Calculated properties

compound & symmetry & case & experiment & method & remark & result \\
\hline
InTa4C2As & P-6m2 & point defect V_In (q = 0), 32-site supercell, all Δμ = 0 relative to the elemental phases & - & r2SCAN+SOC & - & formation energy 2.0 eV \\
Cu2InTl3Cl4Br4 & Amm2 & - & - & r2SCAN & doubtful: it includes the strain energy of another functional's geometry & formation energy -0.9 eV/atom \\
Pt2RhSc & P4/mmm & - & - & vdW-DF-cx & - & density of states within about 0.4 eV of the Fermi level 0.804 states/eV per atom \\
(10-10)-oriented Rh5W surface & P-62m & film thickness 8.1 Å & - & r2SCAN & - & density of states within about 0.2 eV of the Fermi level 1.400 states/eV per atom \\
CuZrGe & Pnma & point defect Hf_Zr, 1 out of 8 & - & LDA & - & density of states within about 0.4 eV of the Fermi level 0.444 states/eV per atom \\
chalcopyrite InAgTe2 & - & point defect Pb_In, 1 out of 8 & - & SCAN+rVV10 & doubtful: the moment doesn't fit the electron count, so bands are partly filled on this k-mesh & calculated gap between filled and empty levels 0.000 eV \\
In3Se2 & R-3m & - & - & r2SCAN & - & density of states within about 0.2 eV of the Fermi level 0.236 states/eV per atom \\
La4Sr3O9 & R3 & - & - & HSE06 & - & calculated band gap 4.6 eV \\
ZnCd2Mg3Se6 & P3m1 & point defect As_Se (next to 1 Mg and 3 Zn), 1 out of 24 & - & HSE06 & - & calculated widest gap near the Fermi level 1.134 eV; calculated gap between filled and empty levels 0.771 eV; net spin moment of the cell 1 μB; largest spin moment on one atom 0.322 μB \\
Zr6FeAl2 & P-62m & neutral Al vacancy, 27-atom cell & - & revTPSS & - & density of states within about 0.4 eV of the Fermi level 1.163 states/eV per atom \\
(110)-oriented Al5PdRh4 surface & P4/mmm & film thickness 6.3 Å & - & r2SCAN & - & work function 4.8 eV \\
NiPt3Ti4Ge4 & R3m & point defect V_Ge (q = 0) (site 2 of 4), 36-site supercell, all Δμ = 0 relative to the elemental phases & - & r2SCAN & - & formation energy 4.1 eV \\
(110)-oriented xenotime-type ScAsO4 surface & - & film thickness 7.1 Å & - & PBEsol & - & ionization potential 7.8 eV \\
GaAgMg2Se4 & I-42m & - & - & mBEEF & - & calculated smallest direct gap 2.158 eV \\
FeKFCl2 & P4/mmm & point defect Ba_K, 1 out of 6 & - & r2SCAN & - & calculated widest gap near the Fermi level 1.382 eV; calculated gap between filled and empty levels 0.000 eV \\
ZrMnGa5 & P4/mmm & Pb substituting for Ga (12-fold site), 1 in 20 & - & r2SCAN & - & density of states within about 0.4 eV of the Fermi level 0.437 states/eV per atom; spin polarisation near the Fermi level -11.53 %; largest spin moment on one atom 2.849 μB \\
Mg3Y3Cu2Ga & P-62m & (10-10) surface, 12.9 Å film & - & HSE06 & - & calculated band gap 0.0 eV \\
PdWZr2Si4 & Pm & - & - & PBEsol & - & density of states within about 0.4 eV of the Fermi level 0.393 states/eV per atom \\
Al3Sc5N8 & P2/m & - & - & r2SCAN+rVV10 & - & calculated widest gap near the Fermi level 0.775 eV; calculated gap between filled and empty levels 0.775 eV \\
Al3NiCo2 & P3m1 & - & - & PBEsol & - & lattice constant a 2.699 Å; lattice constant c 11.77 Å; density 5.763 g/cm³; mean distance to the nearest neighbour 2.433 Å; shortest distance between two atoms 2.411 Å \\
NbTi2SiC4 & P3m1 & Ge substituting for C (next to 3 Si and 1 Ti), 1 in 16 & - & PBEsol & - & substitution energy 1.4 eV \\
TaPdTe5 & Cmcm & sheet, 2 layers & bulk TaPdTe5 (layered orthorhombic, Cmcm): band gap 0 eV (metallic, no gap) & r2SCAN+D3(BJ) & - & calculated band gap 0.0 eV \\
awaruite (FeNi3) & - & point defect Zr_Fe, 1 out of 8 & - & PBEsol & - & density of states within about 0.4 eV of the Fermi level 0.831 states/eV per atom; spin polarisation near the Fermi level -49.64 %; net spin moment of the cell 33.4 μB; largest spin moment on one atom 2.931 μB \\
PdLa & Pnma & - & - & HSE06 & - & density of states within about 0.4 eV of the Fermi level 0.592 states/eV per atom \\
WMoSiGe3 & Cm & (010) surface, 8.2 Å film & - & PBEsol & - & work function 4.8 eV \\
(100)-oriented RhV surface & Cmmm & film thickness 17.3 Å & - & HSE06 & doubtful: it includes the strain energy of another functional's geometry & surface energy 3.3 J/m2 \\
Sr3Al3SiGeNbO14 & P3 & - & - & r2SCAN & - & volume 13 Å³/atom \\
Cu2GeS3 & Imm2 & point defect Sn_Ge, 1 out of 5 & - & MACE-MPA-0 (machine-learned potential) & - & substitution energy 0.0 eV \\
Ga2AlP3 & C222 & - & - & PBEsol & - & formation energy -0.5 eV/atom \\
Mo3Co2N & P4132 & - & - & optB88-vdW & - & density of states within about 0.4 eV of the Fermi level 1.014 states/eV per atom; spin polarisation near the Fermi level -29.28 %; largest spin moment on one atom 0.914 μB \\
IrO2 & Pa-3 & point defect Ge_O, 1 out of 32 & - & LDA & - & density of states within about 0.4 eV of the Fermi level 0.596 states/eV per atom \\
Al3GaP3Sb & R3m & point defect As_P, x_As = 8.33% & - & HSE06 & - & calculated widest gap near the Fermi level 1.204 eV; calculated gap between filled and empty levels 1.204 eV \\